Calculated properties

## NbNaS$_2$ (P6$_3$/mmc, hexagonal), -2.25% biaxial strain in the (0001) plane, other dimensions held
HSE06@PBE results
calculated band gap: 1.10 eV

## Zn$_3$MgO$_4$ (I$\bar{4}$2m, tetragonal)
HSE06@PBE results
calculated smallest direct gap: 2.992 eV
observed: Zn3MgO4 (alloy, P63mc): band gap = 3.83 eV (film, optical absorption)

## CuPt-ordered InGaAs2 (R3m)
SevenNet-0+D3(BJ) (machine-learned potential) results
bulk modulus: 55 GPa

## Ga$_2$PI (R3m, rhombohedral)
PET-MAD-S 1.6 (machine-learned potential) results
remark: doubtful: it includes the strain energy of another functional's geometry
formation energy: -0.21 eV/atom

## Ta$_2$AgLiO$_6$ (R3, rhombohedral), -1% biaxial strain in the (0001) plane
PBE results
strain normal to the (0001) plane: 0.713 %

## manganese(III) sulfide (R$\bar{3}$c, rhombohedral)
HSE06 results
largest spin moment on one atom: 3.486 μB

## W$_4$Se$_5$Te$_3$ (P3m1, trigonal)
PBE+D3(BJ) results
formation energy: -0.35 eV/atom

## VTi$_2$NbSi$_4$ (Pmmm, orthorhombic)
BLYP results
density of states within about 0.2 eV of the Fermi level: 0.562 states/eV per atom